Crystal; Space group; Case; Functional; Mean atomic volume [Å³ per atom]; measured
CdZn5O6; R3; -; GGA-PBEsol; 12.5; -
PtHfS4; C2/m; -; PBE+D3(BJ); 20.1; -
FeNi3; R-3m; biaxial ε_∥ = -1.5%, (0001) plane; EAM (force field); 10.5; unstrained FeNi3 (Pm-3m): volume 11.14 Å³/atom (diffraction)
Ge2SiN4; Cc; under uniaxial strain of -1% in the [010] direction; r²SCAN; 10.6; -
ordered AlP0.2As0.8; Cm; -; r²SCAN; 22.4; -
HfO2; Pca21; -; PET-MAD-S 1.6 (machine-learned potential); 11.1; HfO2 (P21/c): volume 11.53 Å³/atom (diffraction)
ZnNaP; P4/nmm; under uniaxial strain of -1.5% in the [001] direction; GGA-PBEsol; 18.2; -
ordered Sn0.25Si0.75O2; Cmmm; under uniaxial strain of -2.4% in the [001] direction; PET-OMat-S (machine-learned potential); 9.0; -
ordered Zr0.5Ti0.5N; R-3m; biaxial ε_∥ = +1.6%, (0001) plane; GGA-PBE; 11.1; -
Hf2SrSnO6; P4/mmm; at 12 GPa; DFT-LDA; 12.8; -
RhLaGe3; I4mm; biaxial ε_∥ = +2.4%, (110) plane; MACE-MPA-0 (machine-learned potential); 20.8; -
Sn2CGe; P3m1; -; SevenNet-l3i5 (machine-learned potential); 22.6; -
WTiNa2O6; P4/mmm; -; GGA-PBEsol; 11.5; -
L12 GaPt3; -; under uniaxial strain of +3% in the [001] direction; MACE-MPA-0 (machine-learned potential); 15.4; unstrained GaPt3 (P4/mbm): volume 14.76 Å³/atom (diffraction)
CoNiCu; Cm; -; MACE-MPA-0 (machine-learned potential); 11.2; -
PbAlIn2Sr2; P3m1; under uniaxial strain of +2.4% in the [1-100] direction; GGA-PBE; 30.8; -